First-principles data

hexagonal Li2O2 by HSEsol => calculated smallest direct band-gap energy E_g,dir 4.74 eV, volumetric mass density 2.45 g/cm³, signed distance to the hull of all other phases (positive above) -27 meV per atom [experiment: optical gap = 3.0 eV (powder, 295 K, UV/Vis diffuse reflectance), density = 2.31 g/cm³]
face-centered cubic Au by G₀W₀@r²SCAN => inelastic lifetime τ of 2 eV electrons in the G0W0 approximation 18.9 fs, inelastic mean free path of electrons at 2 eV from one-shot GW 29.3 nm, inelastic mean free path of electrons at 5 eV from one-shot GW 5.0 nm, G0W0 quasiparticle lifetime of holes 2 eV below the Fermi level 29.5 fs, inelastic mean free path (IMFP) of 2 eV holes from G₀W₀ 10.4 nm
ReAl2 in Fddd by r²SCAN => volume 14 A^3/atom
tetragonal Al2MgSiN4 in I-42m, temperature: 300, mass of: Al, mass: 69.7 by Boltzmann equation in r²SCAN, with Al's mass set to 69.7 => coherence fraction κ_C/(κ_P + κ_C) at 300 K from r2SCAN BTE calculations with one element's mass modified 0.13 %, four-phonon contribution to the total scattering rate of heat-carrying phonons at 300 K with one element's mass modified (BTE, r2SCAN) 1.6 %, phonon MFP at 50% κ_L accumulation at 300 K from the r2SCAN BTE with the atomic mass of one element modified 248.5 nm, r2SCAN phonon thermal conductivity in the a direction at 300 K from Boltzmann transport theory with one element's mass artificially altered 103.96 W/mK, κ_L along b at 300 K (r2SCAN, phonon BTE, modified mass for one element) 103.96 W/mK, κ_ph ∥ c (300 K, phonon BTE, DFT-r2SCAN, modified mass for one element) 91.96 W/mK
brookite TiO2 in Pbca, gap: G0W0, wavelength: 589, thickness: 500 by r²SCAN => calculated E_P at the smallest direct gap 0.00 eV
CeSiO4 in I41/amd by r²SCAN => net magnetic moment μ 0.0 μB/atom
orthorhombic Li2RbBO3 in Pnma by r²SCAN+rVV10 => volumetric mass density 3.16 g/cm³, signed distance to the hull of all other phases (positive above) -16 meV per atom, atomization energy per atom 5.06 eV per atom
cubic V3Ta (331) surface in Fm-3m by r²SCAN => surface energy γ 2.6 J m⁻²
rhombohedral IrTa8 in R-3, spin-orbit: if heavy by the Boltzmann equation for a metal (on r²SCAN's electron-phonon coupling, with PBEsol's spin-orbit correction) => r2SCAN electron-phonon resistivity at 300 K, SOC-corrected where applicable 23.72 μΩ-cm, minimum eigenvalue of the electron-phonon resistivity tensor ρ_e-ph at 300 K 22.25 μΩ-cm, maximum-to-minimum directional resistivity ratio 1.23, electron λ_mfp (300 K, r2SCAN, any SOC correction applied) 4.9 nm, r2SCAN Drude scattering time τ of electrons at 300 K, including any SOC correction 8.7 fs, electrical resistivity of a square nanowire 8 nm wide at 300 K (r2SCAN, with any SOC correction) 33.1 μΩ-cm
tetragonal Ga4GeSb2S in I-42m by AMSET without the carriers' screening of phonons (r²SCAN's bands fitted to HSE06's, with spin-orbit coupling) => relative contribution of polar optical phonons to hole scattering in the pure crystal at 600 K 85 %, p-type power factor anisotropy at 600 K (AMSET, best-axis peak over worst-axis value at the same doping) 1.1, p-type PF_max (AMSET, best axis, 600 K) 36.0 μW/(cm K²), hole conductivity σ_p from AMSET (10¹⁹ holes/cm³, 600 K) 108 S/cm, AMSET-calculated mobility at 600 K for a hole concentration of 10¹⁹ cm⁻³ 67 cm²/Vs
TiRhAs in Pnma by r²SCAN => bulk modulus 194 GPa
tetragonal Al2Pd5Y in I4/mmm by r²SCAN => net magnetic moment μ 0.0 μB/atom